DFT results

At the mBEEF level, Ta2Pt in No. 140 shows an atomic volume of 17.0 Å³ per atom.
According to HSE06, a La dopant on a Ba site (La_Ba) in BaGa4 in No. 139 (on 1 of 5 sublattice sites) has a substitutional energy of -0.37 eV.
According to LDA, Y10Ga3As3 in No. 189 has a density of states N(E) averaged over approximately EF ± 0.4 eV of 0.800 states/eV per atom.
At the r2SCAN level, InGa2Al3Sb6 in No. 146 shows a ΔEf of -0.23 eV/atom.
According to r2SCAN, a neutral Al vacancy in Ti2RuAl3 in P63/mmc (36-atom cell, from the pure elements) has a formation energy E_f of 2.50 eV.
According to r²SCAN+rVV10, the (010) surface of Pd2Ni in Immm (9.2 Å film) has a net spin moment of 0.54 Bohr magnetons per atom.
As measured, TeO2 (P41212) has an optical gap of 3.69 eV (from a Tauc plot for an indirect gap, at room temperature, by diffuse reflectance, on a powder). According to PBEsol, Fe substituting for Te in α-TeO2 in P41212 (1 in 16) has a calculated largest gap near EF of 0.735 eV and a calculated energy gap between occupied and unoccupied states of 0.735 eV.
According to r2SCAN, a Te dopant on a P site (Te_P) (site 1 of 3) in ordered GaP0.75As0.25 in No. 9 (on 1 of 12 sublattice sites) has an a of 7.841 Å, a b-axis lattice constant of 13.67 Å, a lattice constant c of 7.510 Å, a doped-site bond distance d_avg, averaged over the 4 nearest neighbours of 2.660 Å and a change in average atomic volume of 2.857 %.
According to HSE06, Au substituting for Cd in Cd2ZnSe3 in Imm2 (1 in 10) (remark: doubtful: it includes the strain energy of another functional's geometry) has a substitutional energy of 2.66 eV.
According to PBEsol, FrLiHgS2 in I-4m2 has a C13 of 17.51 GPa, a C33 of 41.77 GPa, a C44 of 15.00 GPa and a νH of 0.253.
At the r2SCAN level, a Ge dopant on an O site (Ge_O) (site 1 of 4) in CaGa4O7 in No. 15 (on 1 of 14 sublattice sites) shows a substitutional energy of 7.12 eV.
At the vdW-DF-cx level, IrNi3Se8 in No. 164 shows a calculated band gap of 0.00 eV.
According to r2SCAN, neutral Ar at an interstitial site (Ar_i) in Mg15Sb in No. 187 (48-site supercell) has a maximum host-atom displacement of 0.621 Å.
At the HSE06 level, ordered Sn0.4Ge0.2Si0.4 in No. 12 (remark: doubtful) shows a calculated direct gap Eg,dir of 0.426 eV.
According to rMS-RPBEl, Zr8Si in No. 139 has a density of states N(E) averaged over approximately EF ± 0.2 eV of 0.980 states/eV per atom.
At the rev-vdW-DF2 level, Ti6Al2C in Fm-3m (remark: doubtful: it includes the strain energy of another functional's geometry) shows a ΔEf of -0.42 eV/atom.